Simulation summary

DFT (PBEsol) predicts that orthorhombic chromium manganese nickel phosphide CrMn2Ni3P3 (No. 38) has an E_form of -0.60 eV atom⁻¹.
DFT-LDA gives tetragonal HfCo4Al8 intermetallic (No. 139) (remark: doubtful: it includes the strain energy of another functional's geometry) an E_form of -0.54 eV atom⁻¹.
DFT (r2SCAN) gives tetragonal indium aluminum oxide InAlO3 (No. 140) an E_form of -2.38 eV atom⁻¹.
SCAN gives trigonal TaWSi2C4 (No. 156) (remark: doubtful: it includes the strain energy of another functional's geometry) an E_form of 0.11 eV atom⁻¹.
DFT (PBEsol) predicts that hexagonal Sc2CuGeN4 (No. 187) has an E_form of -0.61 eV atom⁻¹.
DFT (PBE) gives orthorhombic Ag2CuSn intermetallic (No. 25) an E_form of 0.04 eV atom⁻¹.
revPBE predicts that orthorhombic manganese iron boride MnFe7B4 (No. 35) (remark: doubtful: it includes the strain energy of another functional's geometry) has an E_form of -0.26 eV atom⁻¹.
DFT (PBE) predicts that cubic molybdenum silver telluride Mo2AgTe4 (No. 227) (remark: doubtful: it includes the strain energy of another functional's geometry) has an E_form of 0.08 eV atom⁻¹.
DFT (PBE) gives CsNaTa2O6 (P4/mmm) an E_form of -2.52 eV atom⁻¹.
DFT-LDA gives orthorhombic tungsten rhenium oxide WRe3O12 (No. 25) (remark: doubtful: it includes the strain energy of another functional's geometry) an E_form of -1.87 eV atom⁻¹.
DFT-LDA predicts that Hg2Mn2N (Cmmm) (remark: doubtful: it includes the strain energy of another functional's geometry) has an E_form of 0.69 eV atom⁻¹.
DFT (PBEsol) gives orthorhombic Cd5S2Se2Te (No. 44) an E_form of -0.53 eV atom⁻¹.
DFT (r2SCAN) predicts that trigonal Zr4Al2CN (No. 164) (remark: doubtful: it includes the strain energy of another functional's geometry) has an E_form of -1.00 eV atom⁻¹.
DFT-LDA gives monoclinic Pb5STe4 (No. 12) (remark: doubtful: it includes the strain energy of another functional's geometry) an E_form of -0.41 eV atom⁻¹.
PET-MAD-S 1.6 (machine-learned potential) gives cubic Zn2AgAl intermetallic (No. 216) an E_form of 0.08 eV atom⁻¹.
PBE+D3(BJ) predicts that orthorhombic cadmium tin oxide CdSn3O4 (No. 25) has an E_form of -1.19 eV atom⁻¹.
SevenNet-0 (machine-learned potential) gives orthorhombic silver aluminum telluride (No. 38) (remark: doubtful: it includes the strain energy of another functional's geometry) an E_form of -0.15 eV atom⁻¹.
SevenNet-0 (machine-learned potential) predicts that trigonal Sr2ZrGeS6 (No. 164) has an E_form of -1.31 eV atom⁻¹.
DFT (r2SCAN) gives tetragonal Lu2Pd2Cd intermetallic (No. 127) an E_form of -0.82 eV atom⁻¹.
PBE+U predicts that Li2MnNb2O7 (I4/mmm) has an E_form of -2.62 eV atom⁻¹.
PET-MAD-S 1.6+D3(BJ) (machine-learned potential) predicts that trigonal Bi3Te2Se (No. 156) has an E_form of -0.28 eV atom⁻¹.
DFT (PBEsol) predicts that magnesite (magnesium carbonate) has an E_form of -2.12 eV atom⁻¹. Experiment gives it a formation enthalpy of -1112 kJ/mol (298.15 K, aqueous solubility measurements).
DFT (PBE) predicts that ZnIn2Se2Te2 (C2) (remark: doubtful: it includes the strain energy of another functional's geometry) has an E_form of -0.47 eV atom⁻¹.
LAK gives tetragonal Fe2Co3Ni3 intermetallic (No. 115) (remark: doubtful: it includes the strain energy of another functional's geometry) an E_form of -0.04 eV atom⁻¹.
DFT (PBEsol) predicts that rhombohedral PbHgSeTe (No. 160) has an E_form of -0.23 eV atom⁻¹.
DFT (PBE) predicts that cubic Ba2BiSbO6 (No. 225) has an E_form of -2.03 eV atom⁻¹.
PBE+D3(BJ) gives In2Ga2P3Sb (Pm) (remark: doubtful: it includes the strain energy of another functional's geometry) an E_form of -0.17 eV atom⁻¹.
DFT (PBE) gives MgSc6HfO12 (C2) an E_form of -3.30 eV atom⁻¹.
DFT (r2SCAN) predicts that rhombohedral tin niobate (No. 146) (remark: doubtful: it includes the strain energy of another functional's geometry) has an E_form of -2.59 eV atom⁻¹.
PET-OMAD-S (machine-learned potential) gives ZrSn2PtTe8 (C2/m) an E_form of -0.30 eV atom⁻¹.
MACE-MPA-0 (machine-learned potential) predicts that monoclinic hafnium niobium chromium nitride Hf3Nb2Cr3N8 (No. 6) has an E_form of -1.06 eV atom⁻¹.
LAK gives monoclinic In2BrI (No. 8) (remark: doubtful: it includes the strain energy of another functional's geometry) an E_form of -0.78 eV atom⁻¹.